## ZrPtSi2 (R-3m, rhombohedral)
MS2 results
average volume per atom: 16.2 Å³/atom

## CsPb2F5 (I4/mmm), -1.6% uniaxial strain along [100]
r2SCAN+rVV10+SOC results
ΔE vs. the undeformed cell: 1.131 meV/atom
uniaxial stress (+ tensile, − compressive): -1.212 GPa

## Na6S2Se (I4/mmm, tetragonal)
OFR2 results
average electron effective mass: 0.28 m0

## KCdTlCl6 (P312, trigonal)
DFT-HSE06 results
softest optical mode frequency at q = 0 (negative if unstable): 46.50 cm^-1

## InAl6N7 (R3m, rhombohedral)
PET-OMat-S+D3(BJ) (machine-learned potential) results
average volume per atom: 11.1 Å³/atom

## Y2S2Se (Immm, orthorhombic)
optB88-vdW results
hole effective mass (harmonic mean over directions): 0.664 m0

## YAuSO (Cm, monoclinic)
DFT-r2SCAN results
remark: doubtful: the cell and its end members may not have kept one structure
ΔH_mix relative to YAuO2 (R-3m) and YAuS2 (R-3m): 35.18 meV/atom

## ZnGa2O4 spinel
DFT-r2SCAN results
remark: without LO-TO splitting
highest Γ-point phonon frequency: 709 cm^-1
measured: highest zone-centre phonon 714 cm⁻¹ (Raman)

## InAl3P4 (Amm2, orthorhombic)
DFT-PBEsol results
average volume per atom: 21.6 Å³/atom

## Ba4SeTe3 (Cmmm), +0.8% biaxial strain in the (001) plane
SevenNet-0 (machine-learned potential) results
average volume per atom: 41.6 Å³/atom

## Ti3AuAl2 (P4/mmm, tetragonal)
PBEsol+DMFT results
largest long-lived d-shell local moment in the paramagnetic state: 0.317 μB
instantaneous d-shell moment (maximum over sites): 1.686 μB
m*/m_band: 1.316

## Sr2Cu2HgO2Se2 (I4/mmm, tetragonal)
DFT-r2SCAN results
density ρ: 6.803 g cm⁻³
average nearest-neighbor distance: 2.454 Å
unit cell dimension a: 4.330 Å
lattice parameter c: 18.04 Å
average Hg-site bond length (4 nearest neighbors): 2.165 Å

## TiV4W (F-43m, cubic), -2% (001) biaxial strain
DFT-PBEsol results
remark: without LO-TO splitting
highest Γ-point phonon frequency: 412 cm^-1

## InB3N4 (Cm, monoclinic)
DFT (LDA) results
remark: doubtful
hole effective mass (harmonic mean over directions): 0.924 m0

## Heusler ScCu2In
DFT-HSE06 results
calculated E_gap: 0.00 eV

## Sr6SSe3Te2 (C2/m, monoclinic)
DFT-r2SCAN results
average volume per atom: 32.6 Å³/atom

## La2Ag3NiAl2 (P3m1, trigonal)
PET-OMat-S (machine-learned potential) results
bulk elastic modulus: 70 GPa

## KRhSe2 (P-3m1, trigonal)
PBEsol+DMFT results
largest long-lived d-shell local moment in the paramagnetic state: 0.055 μB
instantaneous d-shell moment (maximum over sites): 1.167 μB

## Nb2MoZn (P4/mmm, tetragonal), ε_[110] = -2.25%, uniaxial
BEEF-vdW results
average volume per atom: 16.6 Å³/atom

## HfAu4Zn3 (P4/mmm, tetragonal)
PET-OMAD-S (machine-learned potential) results
elastic modulus C44: 45.04 GPa
Poisson's ratio (Voigt–Reuss–Hill average): 0.416
isotropic aggregate VP: 3.327 km/s
speed of sound (shear waves, polycrystal): 1.260 km/s
Debye temperature ΘD from the average sound velocity: 167.7 K

## Cu3Au-type Mn3Ge
DFT (LDA) results
remark: without LO-TO splitting
highest Γ-point phonon frequency: 309 cm^-1

## La4TeSe3S2 (Pm)
HSE06+D3(BJ) results
average volume per atom: 30.8 Å³/atom

## CoMo3 (Immm, orthorhombic), ε_[001] = +0.5%, uniaxial
EAM (force field) results
average volume per atom: 15.0 Å³/atom

## AgNCO (Cmcm), +2% biaxial strain in the (100) plane, other dimensions held
HSE06+D3 results
remark: doubtful: it relaxed to a cell whose proportions differ from the given one's by over 8%
softest optical mode frequency at q = 0 (negative if unstable): 20.67 cm^-1